First-principles data

Formula & Symmetry & Theory & Remark & Formation energy [eV per atom] & observed \\
\hline
copper zinc tin sulfide Cu$_{2}$ZnSnS$_{4}$ & P$\bar{4}$2c, tetragonal & MACE-MPA-0 (machine-learned potential) & - & -0.5 & Cu2ZnSnS4 (I-4): formation enthalpy -467.6 kJ/mol \\
Ta-Zr-Pd-Pt compound Ta$_{6}$Zr$_{6}$PdPt$_{3}$ & R3, rhombohedral & OFR2 & doubtful: it includes the strain energy of another functional's geometry & -0.4 & - \\
Nb-W-Al compound NbWAl$_{10}$ & P312, trigonal & HSE06 hybrid DFT & - & -0.2 & - \\
calcium cadmium sulfide CaCd$_{2}$S$_{3}$ & C2/m, monoclinic & WC & - & -1.2 & - \\
zirconium cobalt phosphide ZrCo$_{2}$P$_{2}$ & P$\bar{3}$m1, trigonal & DFT (PBEsol) & - & -1.0 & - \\
Pt-Ag compound Pt$_{8}$Ag & I4/mmm, tetragonal & DFT (PBEsol) & - & 0.1 & - \\
FeCoAl & I4mm & SevenNet-0 (machine-learned potential) & doubtful: it relaxed to a cell whose proportions differ from the given one's by over 8% & -0.4 & - \\
In4MnPd5 & P4/mmm & HSE06 hybrid DFT & not the ground state & -0.7 & - \\
Au$_{2}$SiSe$_{3}$ & Cmc2$_{1}$, orthorhombic & HSE06 hybrid DFT & doubtful: it relaxed to a cell whose proportions differ from the given one's by over 8% & -0.3 & - \\
cobalt silicide Co$_{3}$Si & Pmmn, orthorhombic & DFT (PBEsol) & - & -0.3 & - \\
PbSn$_{3}$Zn$_{6}$Sr$_{3}$Ge$_{2}$ & Fmm2, orthorhombic & PET-OMat-S (machine-learned potential) & - & -0.3 & - \\
Ti-Co-Al compound TiCoAl$_{2}$ & P4/mmm, tetragonal & TPSS & - & -0.5 & - \\